NiAs-type CrSb by PET-OMat-S (machine-learned potential) => cell volume per atom 20.5 Å^3/atom [observed: volume = 19.88 Å³/atom (diffraction)]
Co4FePt3 [I4/mmm] by DFT-PBEsol (remark: doubtful) => spin polarization P close to the Fermi level -70.94 %
SnSiO4 [I4_1/a] by PET-OMAD-S (machine-learned potential) => cell volume per atom 9.8 Å^3/atom
KMnW2O8 [P-1] by PBE+U => maximum local spin moment 3.830 Bohr magnetons
cubic CsPbCl3 [Pm-3m] by HSE06@PBE => calculated E_g (direct) 2.768 eV
InGaAlN3 [P3m1], +0.75% biaxial strain in the (0001) plane by PET-OMat-S (machine-learned potential) => strain energy E_s 1.466 meV/atom, average in-plane stress (tensile positive) 2.351 GPa
ZnP2O6 [C2/c], shear strain of +6.75% between the [001] and [010] directions by DFT-PBE => strain energy E_s 7.900 meV/atom, σ_shear 3.110 GPa
perovskite CdSnO3, +2.25% [010] uniaxial strain, lateral dimensions fixed by DFT-PBE => m_e* 0.13 m₀
Na2Te3 [Cmce] by DFT-PBEsol => formation enthalpy -0.52 eV/atom
TiMoSi2 [Pmm2], +1.5% biaxial strain in the (001) plane, other dimensions held by DFT (LDA) => D(E) averaged from about 0.2 eV below to about 0.2 eV above E_F 0.471 states/eV per atom, mean Fermi speed 5.163 10⁵ m/s, strain energy E_s 8.650 meV/atom, average in-plane stress (tensile positive) 6.668 GPa
Ge5Si9 [R3m] by Tersoff (force field) (remark: without LO-TO splitting) => top zone-centre optical mode 514 cm-1
Li4Co3NiO8 [R-3m] by DFT (LDA) => cell volume per atom 7.7 Å^3/atom
SrCaTi2O6 [P4/mmm] by DFT-HSE06 => calculated bandgap energy 3.28 eV
rock-salt ZrN [Fm-3m] by LDA (VWN) => D(E) averaged from about 0.2 eV below to about 0.2 eV above E_F 0.324 states/eV per atom, mean Fermi speed 10.41 10⁵ m/s
Cs2InBiBrCl5 [I4mm], -1.5% uniaxial strain along [001] by PET-OMat-S (machine-learned potential) => cell volume per atom 38.9 Å^3/atom
Hf4Nb [P-3m1] by DFT-PBEsol => D(E) averaged from about 0.2 eV below to about 0.2 eV above E_F 0.891 states/eV per atom
stishovite (SiO2) by WC (remark: doubtful: it includes the strain energy of another functional's geometry) => relative energy vs. the Cc polymorph 56.85 meV/atom
WSeTe [P6_3mc], (0001) biaxial strain, ε = -2.25% by optB88-vdW => cell volume per atom 22.8 Å^3/atom
HfZrSe2Te2, 2D sheet by DFT-r2SCAN => D(E) averaged from about 0.2 eV below to about 0.2 eV above E_F 0.116 states/eV per atom
rutile TaO2 [P4_2/mnm] by DFT (LDA) => cell volume per atom 11.4 Å^3/atom [observed: TaO2 (I41/a): volume = 11.31 Å³/atom (diffraction)]
Mn6AuGaC2 [P4/mmm] by DFT-r2SCAN (remark: doubtful: it includes the strain energy of another functional's geometry) => formation enthalpy -0.18 eV/atom
gamma′-Ni3Ga by DFT-r2SCAN => calculated bandgap energy 0.00 eV [observed: band gap = 0 eV (Cu3Au type, a metal, no gap)]
SnSe, 2D sheet, biaxial in-plane strain ε = +4.8% by DFT-PBEsol => calculated bandgap energy 1.27 eV
Zn2SeTe [R3m], +0.5% biaxial strain in the (0001) plane by Stillinger-Weber (force field) => cell volume per atom 25.8 Å^3/atom